Task: estimate the MEAM (force field) result for orthorhombic CoFe (space group Cmmm).
Answer: atomic volume 11.4 A^3/atom
In the lab, CoFe (Pm-3m) shows a volume of 11.66 Å³/atom (diffraction).